We ran DFT-PBEsol on PbSn2ZnS4 (Cm) and found that its atomic volume is 24 Å³ per atom.
When Ga3N2As (P3m1) is calculated with DFT-PBEsol, the atomic volume is 15 Å³ per atom.
We ran DFT-PBEsol on Ag2Sc2SSe3 (C2) and found that its atomic volume is 26 Å³ per atom.
When MgZnO2 (P4/nmm) (at 4 gigapascals) is calculated with SevenNet-0 (machine-learned potential), the atomic volume is 10 Å³ per atom.
When Mg2PN3 (Cmc21) (+2% biaxial strain in the (100) plane) is calculated with DFT-r2SCAN, the atomic volume is 11 Å³ per atom. In the lab, unstrained Mg2PN3 (Cmc21) shows a volume of 10.87 Å³/atom (diffraction).
We ran DFT-HSE06 on CoAl7 (P2/m) and found that its atomic volume is 15 Å³ per atom.
When Zr2CO (R-3m) is calculated with AM05, the atomic volume is 12 Å³ per atom.
We ran DFT-r2SCAN on Zn3V2O8 (P-1) (at 15 GPa) and found that its atomic volume is 10 Å³ per atom.
When V6PtAl (Pm-3) is calculated with DFT-r2SCAN, the atomic volume is 14 Å³ per atom.
We ran r2SCAN+rVV10 on Cu2Al5 (C2/m) and found that its atomic volume is 14 Å³ per atom.
We ran DFT-r2SCAN on BaMgGe (P4/nmm) and found that its atomic volume is 29 Å³ per atom. In experiments on it, the volume is 28.42 Å³/atom (diffraction).
We ran HISS on In4Sb3P (Cm) (-1% [001] uniaxial strain) and found that its atomic volume is 32 Å³ per atom.
When CaCo2Si2 (I4/mmm) is calculated with TM, the atomic volume is 15 Å³ per atom.
When VHfCN (I-4m2) is calculated with DFT-HSE06, the atomic volume is 11 Å³ per atom.
When Ca2In2S5 (P-3m1) ((0001) in-plane biaxial strain of +1.6%) is calculated with vdW-DF2, the atomic volume is 28 Å³ per atom.
We ran vdW-DF2 on Rb2K2OBr2 (I4/mmm) and found that its atomic volume is 35 Å³ per atom.